{"compound": "monoclinic Li2SiSe3", "space_group": "Cc", "method": "SevenNet-l3i5 (machine-learned potential)", "volume [Å³/atom]": 23.7}
{"compound": "tetragonal Cu3ZnAl2", "space_group": "P4/mmm", "method": "HSE06", "density of states within about 0.2 eV of the Fermi level [states/eV per atom]": 0.165}
{"compound": "1T-niobium diselenide", "space_group": "P-3m1", "method": "BEEF-vdW", "density of states within about 0.2 eV of the Fermi level [states/eV per atom]": 0.640, "mean Fermi velocity [10⁵ m/s]": 4.266}
{"compound": "tetragonal IrB (iridium monoboride)", "space_group": "P4/nmm", "method": "RPA@r2SCAN", "remark": "doubtful: it includes the strain energy of another functional's geometry", "energy of formation [eV/atom]": -0.16}
{"compound": "ZrTiZn2Si4", "space_group": "P4mm", "system": "on the lattice of ZrTiCu2Si4", "method": "r2SCAN", "density of states within about 0.2 eV of the Fermi level [states/eV per atom]": 0.311}
{"compound": "cubic Zr2RuRh", "space_group": "Fm-3m", "method": "PET-OMat-S (machine-learned potential)", "longitudinal speed of sound in a polycrystal [km/s]": 4.938, "transverse speed of sound in a polycrystal [km/s]": 2.083, "elastic Debye temperature [K]": 269.2}
{"compound": "orthorhombic HfSn3O8", "space_group": "C222", "method": "r2SCAN+D3(BJ)-ATM", "energy of formation [eV/atom]": -2.30}
{"compound": "orthorhombic Ti4Co3Cu", "space_group": "Pmmm", "system": "strained +1.5% in shear between [100] and [010]", "method": "PBEsol", "net moment [μB/atom]": 0.10}
{"compound": "rhombohedral CaSb2TiO6", "space_group": "R3", "method": "PBEsol", "volume [Å³/atom]": 14.4}
{"compound": "quaternary Heusler MnCoNiSn", "system": "ε_biax = +1% in the (001) plane", "method": "MACE-MPA-0 (machine-learned potential)", "energy relative to the unstrained cell [meV/atom]": 0.922, "mean in-plane stress, positive in tension [GPa]": 1.121}
{"compound": "orthorhombic CoNiAl2", "space_group": "Pmc2_1", "method": "PBEsol", "bulk modulus [GPa]": 164}
{"compound": "NaCa2PO", "space_group": "P4/mmm", "method": "PBEsol", "bulk modulus [GPa]": 66}
{"compound": "trigonal CV2", "space_group": "P-3m1", "system": "+2.4% [11-20] uniaxial strain, lateral dimensions fixed", "method": "HISS", "computed band gap [eV]": 0.00, "observed": "unstrained VC0.5 (alloy, orthorhombic, Pbcn): band gap 0 eV (a metal, no gap)"}
{"compound": "SrLa2Al2", "space_group": "Cmmm", "method": "PET-MAD-S 1.6 (machine-learned potential)", "volume [Å³/atom]": 33.3}
{"compound": "WPt2Cu", "space_group": "P4/mmm", "method": "HISS+SOC", "volume [Å³/atom]": 14.2}
{"compound": "Ga4Al2N3P3", "space_group": "P3m1", "method": "PBEsol", "bulk modulus [GPa]": 117}
{"compound": "monoclinic CaZrP2O8", "space_group": "C2/m", "method": "rMS-RPBEl", "computed smallest direct gap [eV]": 4.161}
{"compound": "cubic Ca2ZnGa", "space_group": "Fm-3m", "system": "keeping the Ca2AuGa lattice", "method": "vdW-DF3-opt1", "remark": "without LO-TO splitting", "top optical phonon [cm-1]": 198}
{"compound": "tetragonal SrLi2SiTe4", "space_group": "I-42m", "system": "ε_biax = +0.8% in the (001) plane", "method": "HSE06", "computed smallest direct gap [eV]": 1.315, "energy relative to the unstrained cell [meV/atom]": 0.553, "mean in-plane stress, positive in tension [GPa]": 0.368}
{"compound": "trigonal Sn3S2Se4", "space_group": "P-3m1", "system": "ε_biax = +3% in the (0001) plane", "method": "LDA (VWN)", "computed smallest direct gap [eV]": 0.573}
{"compound": "cubic PdSi (palladium monosilicide)", "space_group": "P2_13", "method": "PET-OMAD-S (machine-learned potential)", "volume [Å³/atom]": 13.9, "observed": "PdSi (Pnma): volume 14.65 Å³/atom (diffraction)"}
{"compound": "rhombohedral KAsF6 (potassium hexafluoroarsenate)", "space_group": "R-3", "system": "+3% [0001] uniaxial strain, lateral dimensions fixed", "method": "HSE06+BSE", "binding energy of the lowest direct exciton [eV]": 3.657, "energy of the lowest bright exciton [eV]": 5.676, "refractive index at 589 nm with excitons": 1.467}
{"compound": "Sc2HfIr3", "space_group": "P2/m", "method": "PET-OMAD-S (machine-learned potential)", "volume [Å³/atom]": 16.6}
{"compound": "trigonal Cs2Y2S3Te", "space_group": "P3m1", "system": "ε_biax = -4.5% in the (0001) plane", "method": "SCAN", "volume [Å³/atom]": 29.2}